Calculations on ThBiEuO₅ (P4/nmm, No. 129) with r²SCAN+rVV10 yield an energy of formation of -3.01 eV/atom. With r²SCANh, we obtain for ordered Mg₀.₇₅Zn₀.₂₅S (P4̄3m, No. 215) an energy of formation of -1.50 eV/atom. With DFT-HSE06, we obtain for B₂C (P4/mmm, No. 123) an energy of formation of 0.15 eV/atom. Calculations on MoCrCaO₄ (Imma, No. 74) with r²SCAN+U yield an energy of formation of -2.50 eV/atom. Calculations on Ni₂ScH₆ (P6/mmm, No. 191) with DFT-r2SCAN yield an energy of formation of -0.30 eV/atom. With r²SCAN+U, we obtain for Cu4Co5O9 (Cm) an energy of formation of -1.00 eV/atom. Calculations on Ba4CoRe2O12 (R-3m) with r²SCAN+U yield an energy of formation of -2.57 eV/atom. Calculations on zinc aluminum telluride (ZnAl₂Te₄) (P4̄m2, No. 115) with r²SCAN+rVV10 yield an energy of formation of -0.45 eV/atom. Calculations on Mg2Cd2SeS3 (P-4m2) with r²SCAN+rVV10 yield an energy of formation of -1.19 eV/atom. With DFT-HSE06, we obtain for NaRbH₂S₂ (I4/m, No. 87) an energy of formation of -0.79 eV/atom. Calculations on Fe₂Mn₂O₅F₃ (Amm2, No. 38) with r²SCAN+U yield an energy of formation of -2.06 eV/atom. Calculations on Lu6FeSn2 (P-62m) with DFT-r2SCAN yield an energy of formation of -0.42 eV/atom. Calculations on TlTaF6 (R-3m) with DFT-PBE yield an energy of formation of -2.99 eV/atom. With DFT-r2SCAN, we obtain for MnCsBr₂Cl₂ (R3̄, No. 148) an energy of formation of -1.52 eV/atom. With DFT-r2SCAN, we obtain for BaSc2OF6 (Pm) an energy of formation of -4.14 eV/atom. Calculations on TaAuN₂ (R3̄m, No. 166) with r²SCAN+rVV10 yield an energy of formation of -0.64 eV/atom. Calculations on CdRh₂Er (Fm3̄m, No. 225) with DFT-PBE yield an energy of formation of -0.58 eV/atom. With r²SCANh, we obtain for Lu₃KO₅ (Pmn2₁, No. 31) an energy of formation of -3.41 eV/atom. With r²SCAN+rVV10, we obtain for Mn₂BaGe₂ (I4/mmm, No. 139) an energy of formation of -0.51 eV/atom. Calculations on S₂O₇I₃Cl₃ (P1, No. 1) with r²SCAN+D4 yield an energy of formation of -0.74 eV/atom. Calculations on Nb₃MnN₃ (Pm3̄m, No. 221) with DFT-r2SCAN yield an energy of formation of -0.95 eV/atom. Calculations on BaCsF₃ (R3c, No. 161) with r²SCAN+rVV10 yield an energy of formation of -3.63 eV/atom. With DFT-PBE, we obtain for CrAg₃ClO₄ (P4/nmm, No. 129) an energy of formation of -0.94 eV/atom. Calculations on SnGaAu₂ (P6̄m2, No. 187) with DFT-r2SCAN yield an energy of formation of -0.14 eV/atom. Calculations on BiPbRbF₆ (I4mm, No. 107) with HSEsol yield an energy of formation of -2.52 eV/atom. Calculations on rutile rhodium dioxide with DFT-r2SCAN yield an energy of formation of -0.96 eV/atom. Experimentally, it has a formation enthalpy of -245 kJ/mol (extrapolated from measurements at 850 to 1,050 K, at 298 K, from a solid-state electrochemical cell's emf). Calculations on Hf6Rh16Si7 (Fm-3m) with DFT-r2SCAN yield an energy of formation of -1.00 eV/atom. With r²SCAN+rVV10, we obtain for trigonal platinum dibismuthide (P31m, No. 157) an energy of formation of -0.22 eV/atom. With DFT-r2SCAN, we obtain for K2BaAu3Bi3 (P63/mcm) an energy of formation of -0.54 eV/atom. With r²SCAN+U, we obtain for TcCrLiO₄ (Cmc2₁, No. 36) an energy of formation of -2.11 eV/atom. With r²SCAN+rVV10, we obtain for ZnCsAs (P6̄m2, No. 187) an energy of formation of -0.58 eV/atom. Calculations on Fe5CoGa2 (P4/mmm) with DFT-r2SCAN yield an energy of formation of -0.13 eV/atom.